## BaMgZnGa2 (I-4m2), uniaxial [110] strain of +2%, laterally clamped
MS-B86bl results
density of states within about 0.2 eV of the Fermi level: 0.439 states/eV per atom

## Mn2PtPd (P4/mmm)
DFT-r2SCAN results
remark: not the ground state
density of states within about 0.2 eV of the Fermi level: 0.275 states/eV per atom
mean Fermi velocity: 8.414 10⁵ m/s
spin polarisation near the Fermi level: -10.90 %
largest spin moment on one atom: 4.215 μB
measured: ordered moment = 4.093 μB (L1_0 (CuAu-I type), Pt/Pd disordered, for Mn, 296 K, neutron powder diffraction)